* Cs2TeCl4I2 (I4/mmm, no. 139): DFT-r2SCAN (remark: without LO-TO splitting) highest zone-center phonon 260 cm⁻¹
* VRh (Cmmm, no. 65), +1.6% strain along [001], no Poisson relaxation: SevenNet-l3i5 (machine-learned potential) lowest optical phonon at the zone centre (negative if imaginary) 68.12 cm⁻¹
* Cs2LaBiS4 (P2/m, no. 10): vdW-DF-cx electron effective mass 0.38 electron masses
* Mg4SSe2Te (C2/m, no. 12): DFT-r2SCAN calculated band gap 1.65 eV
* AgAlSiS4 (I-4, no. 82), +1% biaxial strain parallel to (001): M06-HF calculated smallest direct gap 9.210 eV
* PbSi7C8 (P-4m2, no. 115): TASK electron effective mass 0.31 electron masses
* RaAuSF (P4/nmm, no. 129): PET-MAD-S 1.6 (machine-learned potential) volume 23.1 Å³ per atom
* CaZnSi (C2/m, no. 12): N12 formation energy -0.39 eV per atom
* InScCu2O2Te2 (P4mm), at 15 GPa: DFT-HSE06 volume 15.2 Å³ per atom
* CuAu2In (P4/mmm, no. 123): MGGAC density of states within about 0.2 eV of the Fermi level 0.266 states/eV per atom, mean Fermi velocity 12.22 10⁵ m/s
* CdTe, +0.8% uniaxial deformation along [110]: DFT (LDA) (remark: without LO-TO splitting) highest zone-center phonon 150 cm⁻¹; vs experiment: unstrained CdTe (F-43m): highest zone-centre phonon 141 cm⁻¹ (Raman scattering)
* FeGa2Si (P6_3/mmc, no. 194), -2.4% biaxial strain parallel to (0001): DFT-r2SCAN density of states within about 0.2 eV of the Fermi level 0.376 states/eV per atom, energy relative to the unstrained cell 19.79 meV/atom, mean in-plane stress, positive in tension -10.38 GPa